DFT results

According to HSE06, monoclinic ordered Sn0.5Ge0.5O (Cm, #8) has a theoretical Eg of 2.41 eV.
At the r2SCAN+rVV10 level, CrMoN2 (Pmm2) (on the lattice of WMoN2) shows a total magnetic moment per atom of 0.48 μ_B/atom.
According to MEAM (force field), orthorhombic CoCu3 (Cmmm, #65) (under biaxial strain of +3% in the (001) plane) has an E_strain of 16.83 meV per atom and a mean in-plane stress σ∥ (positive = tensile) of 7.410 GPa.
According to LDA+U, BiRuO3 (R3m) (on the lattice of BiAlO3) has a DOS near EF (about ±0.2 eV) of 0.672 states/eV per atom.
According to r2SCAN, tetragonal BaSrZr2O6 (P4/mmm, #123) (under 4.5 GPa) has a lattice constant a of 5.860 angstrom, a lattice parameter c of 4.141 angstrom, a density of 5.879 g/cm3, an average nearest-neighbor distance of 2.241 angstrom, a shortest Ba–neighbor distance in the first coordination shell of 2.930 angstrom and a longest center-to-vertex distance in the Ba coordination polyhedron of 2.947 angstrom.
According to MACE-MPA-0 (machine-learned potential), trigonal Ga3AlN3Sb (P3m1, #156) has a formation energy per atom of -0.50 eV/atom.
At the PBEsol level, ReSTe (P63mc) shows a DOS near EF (about ±0.2 eV) of 0.769 states/eV per atom.
At the LAK level, cubic W7Co (Im-3m, #229) (remark: doubtful) shows a volume of 16.0 Å^3/atom.
According to PBEsol, tetragonal SnBi2Te4 (I-4m2, #119) has a formation energy per atom of -0.12 eV/atom. In experiments on SnBi2Te4 (R-3m), the formation enthalpy is -170.5 kJ/mol (298 K, EMF).
According to MACE-MPA-0+D3(BJ) (machine-learned potential), rhombohedral InS (R3m, #160) (using the InSe cell parameters) (remark: without LO-TO splitting) has a highest optical phonon frequency at Γ of 268 cm-1. Measurements on unstrained InS (Pnnm) find a highest zone-centre phonon of 317.6 cm⁻¹ (single crystal, 300 K, Raman scattering).
According to PBEsol, Ti2VPtAl4 (Pmmm) (at 4 GPa) has a total magnetic moment per atom of 0.24 μ_B/atom.
According to PBEsol, cubic ZrOS (under biaxial strain of +0.75% in the (001) plane) has a conduction-band effective mass of 0.93 m_e.
At the PBE level, an isolated sheet of Pb2Sn2I7Br (under an in-plane biaxial strain of +1%) (remark: doubtful) shows a valence band maximum below the vacuum level of 6.18 eV.
At the LDA level, CaFe2OS2 (Pmmn) (remark: doubtful: it includes the strain energy of another functional's geometry) shows a formation energy per atom of -1.29 eV/atom.
At the PBEsol level, vacancy-ordered double perovskite Rb2SnCl6 (uniaxial strain ε = -3% along [110]) shows an E_strain of 1.767 meV per atom and a uniaxial normal stress (compression negative) of -0.709 GPa.
According to r2SCAN, L12 Pd3Fe has a volume of 14.5 Å^3/atom.
At the MACE-MPA-0 (machine-learned potential) level, hexagonal ordered Hf0.5Ti0.5N (P-6m2, #187) shows an incompressibility of 261 GPa.
According to PBE, tetragonal WO3 (P4/ncc, #130) (under biaxial strain of +1.5% in the (100) plane) has an E_strain of 2.495 meV per atom and a mean in-plane stress σ∥ (positive = tensile) of 2.405 GPa.
According to PBE+D3(BJ), rhombohedral MoSTe (R3m, #160) (under biaxial strain of +1.5% in the (0001) plane) has a volume of 20.7 Å^3/atom.
At the HSE06@PBE level, tetragonal ZrO2 (P42/nmc, #137) ((001) in-plane biaxial strain of +3.6%, no out-of-plane cell relaxation) shows a theoretical direct gap Eg,dir of 5.568 eV. Measurements on ZrO2 (tetragonal, P42/nmc) find a smallest direct gap of 5.87 eV (film, nanostructure, 5 nm layers in Al2O3 nanolaminate, Al2O3 absorption subtracted, optical transmission and reflection).
At the AM05 level, orthorhombic MgSiN2 (Pna21) shows a theoretical direct gap Eg,dir of 4.496 eV. As measured, MgSiN2 (Pna21) has a smallest direct gap of 6.35 eV (film, optical transmittance).
According to PBE, monoclinic AlGaNSb (Pc, #7) (uniaxial strain ε = +1.5% along [001]) has a volume of 18.8 Å^3/atom.
According to r2SCAN, tetragonal Sr3HfZrO7 (I4mm, #107) (remark: doubtful: it includes the strain energy of another functional's geometry) has a formation energy per atom of -3.55 eV/atom.
According to r2SCAN, glaserite-type K3NaSe2O8 (P-3m1) (+3% uniaxial strain along [1-100]) has an E_strain of 2.199 meV per atom and a uniaxial normal stress (compression negative) of 1.455 GPa.
According to rev-vdW-DF2, BSb (P63/mmc) (at 3 GPa) has a volume of 20.7 Å^3/atom.
At the r2SCAN+D3(BJ) level, AgBiF4 (R-3m) shows a volume of 15.4 Å^3/atom.
According to PBE, trigonal ScTaS2 (P-3m1, #164) has a DOS near EF (about ±0.2 eV) of 0.309 states/eV per atom, a mean Fermi velocity ⟨vF⟩ of 3.175 10⁵ m/s, a G_VRH of 84.74 GPa, a VRH Young's modulus of 212.0 GPa, a C11 of 205.9 GPa and a C12 of 101.4 GPa.
At the PBE level, rhombohedral ordered W0.4Mo0.6 (R-3m, #166) shows a DOS near EF (about ±0.2 eV) of 0.778 states/eV per atom.
According to HSE06, trigonal SnPtS3Se (P3m1, #156) (under biaxial strain of -2.4% in the (0001) plane) has a theoretical Eg of 1.25 eV.
At the r2SCAN level, tetragonal Cs3RbPt2Cl12 (P-4m2, #115) (shear strain of +6.75% between the [001] and [100] directions) (remark: doubtful) shows a mh* (harmonic average over directions) of 3.386 m_e.
At the PBE level, rhombohedral LaCr12C6 (R-3m, #166) shows a volume of 10.5 Å^3/atom.
At the PBE0 level, hexagonal CrSe2 (P63/mmc, #194) (under biaxial strain of -1% in the (0001) plane) shows a theoretical Eg of 1.98 eV. Measurements on CrSe2 (1H (trigonal prismatic) monolayer, P63/mmc) find a band gap of 0.75 eV (monolayer, film, nanostructure, scanning tunneling spectroscopy).